DFT results

According to WC, MgInAlO4 (space group R3m, no. 160) has a theoretical direct band gap of 2.746 eV.

At the GGA-PBEsol level, Sn2Si3 (space group Cm) (+1% biaxial strain in the (001) plane) shows a theoretical direct band gap of 0.246 eV.

At the GGA-PBEsol level, a two-dimensional (2D) nanosheet of GeSSe (remark: doubtful: the gap is so narrow that the bands may be crossed or inverted) shows a theoretical direct band gap of 0.656 eV.

According to GGA-PBE, In2GaAlS6 (space group Cm, no. 8) has a theoretical direct band gap of 1.666 eV.

At the revPBE+D3(BJ) level, In2Al3As5 (space group R3m, no. 160) (-4.5% (0001) biaxial strain, out-of-plane dimension fixed) shows a theoretical direct band gap of 1.251 eV.

According to HSE06@PBE, Ba3B2As4 (space group P212121, no. 19) (pressure: 4 GPa) has a theoretical direct band gap of 1.544 eV.

Experimentally, In0.5Ga0.5N (alloy, wurtzite, P63mc) has a band gap of 1.75 eV (film, 295 K, optical absorption). At the HSE06@PBE level, InGaN2 (space group Pmc21) shows a theoretical direct band gap of 1.409 eV.

According to revPBE, a two-dimensional (2D) nanosheet of Mg2SnSe6S has a theoretical direct band gap of 1.696 eV.